DFT results

Hf₂CSe MAX phase | DFT-PBEsol | cell volume per atom: 15.5 Å³/atom
BiCaSeS (R3m, no. 160) | DFT (LDA) | computed band-gap energy: 0.00 eV
PtCoFe (Pnma, no. 62) | LDA (VWN) | computed band-gap energy: 0.00 eV
ordered H₃In₀.₅Ga₀.₅NF₃ (Cm, no. 8), ε_biax = -1% in the (001) plane | DFT-PBEsol | cell volume per atom: 9.8 Å³/atom
PdFeSb (P4/nmm, no. 129), parallel (FM) spin order | HSE12 | magnetic moment per atom: 1.08 μB per atom
rhombohedral Bi (R-3m), -1% biaxial strain in the (10-10) plane | PET-OMAD-S (machine-learned potential) | cell volume per atom: 34.0 Å³/atom [measured: unstrained Bi (R-3m): volume 35.39 Å³/atom (diffraction)]
Ga₄In₃SbAs₆ (Cm, no. 8), ε_biax = +1% in the (001) plane | DFT-PBEsol | cell volume per atom: 26.2 Å³/atom
Ti6C3S2 (C2/m), -1% biaxial strain in the (100) plane | MACE-MPA-0 (machine-learned potential) | cell volume per atom: 12.9 Å³/atom